In experiments on Au (fcc, Fm-3m) at ambient pressure, a = 4.079 Å (298 K, X-ray diffraction). In experiments on Au (native gold, Fm-3m) at ambient pressure, the density is 19.3 g/cm³. gold (2.5 GPa) was studied in PBEsol, where its a-axis length equals 4.063 Å, its crystal density equals 19.50 g/cc, its mean distance to the closest neighbouring atom equals 2.873 Å, its minimum first-shell coordination distance d_min of Au equals 2.873 Å, its first-shell Au bond distance (max.) equals 2.873 Å and its volume change equals -1.352 %.

Within PBEsol, NaKNiF4 [I4mm] is found to have an a-axis length of 3.956 Å, a lattice parameter c of 12.37 Å, a crystal density of 3.376 g/cc, a mean distance to the closest neighbouring atom of 2.106 Å, a minimum first-shell coordination distance d_min of Na of 2.403 Å and a first-shell Na bond distance (max.) of 2.804 Å.

As measured, unstrained NaS (α, Na2O2 type, P-62m) has a density of 2.01 g/cm³. As measured, unstrained NaS (P-62m) has a = 7.629, c = 5.394 Å (X-ray rotation and powder photographs). Within PBEsol, alpha-disodium disulfide [P6̄2m] (uniaxially strained by +2% along [112̄0]) is found to have an a-axis length of 7.585 Å, a lattice parameter c of 5.257 Å, a crystal density of 2.066 g/cc, a mean distance to the closest neighbouring atom of 2.504 Å, a minimum first-shell coordination distance d_min of Na of 2.832 Å and a first-shell Na bond distance (max.) of 2.937 Å.

In experiments on Sb2Se3 (Pnma), a = 11.781, b = 3.977, c = 11.631 Å (powder X-ray diffraction, on the paper's own axes). In experiments on unstrained Sb2Se3 (orthorhombic, Pnma), the density is 5.81 g/cm³. Within PBE+D3(BJ), antimony(III) selenide [Pnma] (uniaxially strained by +1% along [010]) is found to have an a-axis length of 11.64 Å, a lattice parameter b of 4.027 Å, a lattice parameter c of 11.28 Å, a crystal density of 6.032 g/cc, a mean distance to the closest neighbouring atom of 2.693 Å and a minimum first-shell coordination distance d_min of Se of 2.640 Å.

Ge₃C [P3m1] (uniaxially strained by -2.4% along [112̄0]) was studied in PBEsol, where its a-axis length equals 3.612 Å, its lattice parameter c equals 12.15 Å, its crystal density equals 5.655 g/cc, its mean distance to the closest neighbouring atom equals 2.138 Å, its minimum first-shell coordination distance d_min of C equals 1.993 Å and its first-shell C bond distance (max.) equals 2.177 Å.

When CuI (F-43m) at ambient pressure is measured, a = 6.054 Å (diffraction). When CuI (marshite, F-43m) at ambient pressure is measured, the density is 5.63 g/cm³. Within PBE, gamma-cuprous iodide (2 GPa) is found to have an a-axis length of 5.988 Å, a crystal density of 5.892 g/cc, a mean distance to the closest neighbouring atom of 2.593 Å, a minimum first-shell coordination distance d_min of I of 2.593 Å, a first-shell I bond distance (max.) of 2.593 Å and a volume change of -4.450 %.

ordered Si₀.₅Ge₀.₅ [Pmma] (3 GPa) was studied in PBEsol, where its a-axis length equals 3.882 Å, its lattice parameter b equals 3.893 Å, its lattice parameter c equals 5.486 Å, its crystal density equals 4.035 g/cc, its mean distance to the closest neighbouring atom equals 2.361 Å and its minimum first-shell coordination distance d_min of Si equals 2.342 Å.

CdZnO2 [P3m1] (-1.5% biaxial strain in the (0001) plane) was studied in PBEsol, where its a-axis length equals 3.329 Å, its lattice parameter c equals 5.718 Å, its crystal density equals 6.349 g/cc, its mean distance to the closest neighbouring atom equals 2.010 Å, its minimum first-shell coordination distance d_min of Zn equals 1.932 Å and its first-shell Zn bond distance (max.) equals 2.018 Å.